First-principles data

r2SCAN meta-GGA gives tetragonal intermetallic TaIr$_{2}$ (I4$_{1}$/amd, #141) a magnetic moment per atom of 0.0 μB/atom.
r2SCAN meta-GGA gives the (321) surface of cubic Hf3N4 (I-43d) a surface energy of 2.1 J/m2.
a learned potential, on a structure that the potential relaxed and DFT didn't gives hexagonal K$_{2}$CoP (potassium cobalt phosphide) (P-6m2, #187) a V$_{MLIP}$ (MLIP-relaxed geometry, not DFT-relaxed) of 29.49 Å³/atom, a MLFF formation energy E$_{form}$ of the MLFF-optimised structure without DFT re-optimisation of -0.147 eV per atom and a ML-potential decomposition energy (negative if stable, structure relaxed by the potential and not by DFT) of 220 meV per atom.
r2SCAN meta-GGA gives monoclinic As$_{2}$MgO$_{8}$Sn (C2/m, #12) a density of 4.75 g/cm3, a formation energy ΔE$_{cp}$ relative to the most competing phases of 31 meV per atom and a cohesive energy per atom of 4.55 eV per atom.
Experimentally, AgF2 (Pbca) has a volume of 13.80 Å³/atom (diffraction). r2SCAN meta-GGA predicts that orthorhombic silver(II) fluoride (Immm, #71) has a volume of 14 Å³/atom.
r2SCAN meta-GGA gives triclinic intermetallic MgCuZn$_{3}$ (P1, #1) a magnetic moment per atom of 0.0 μB/atom.
r²SCAN+rVV10 gives orthorhombic SiTe$_{3}$ (Pna2$_{1}$, #33) a magnetic moment per atom of 0.0 μB/atom.
r²SCAN+rVV10 gives Y2TaS5 (P-1) a density of 4.57 g/cm3, a formation energy ΔE$_{cp}$ relative to the most competing phases of 63 meV per atom and a cohesive energy per atom of 5.96 eV per atom.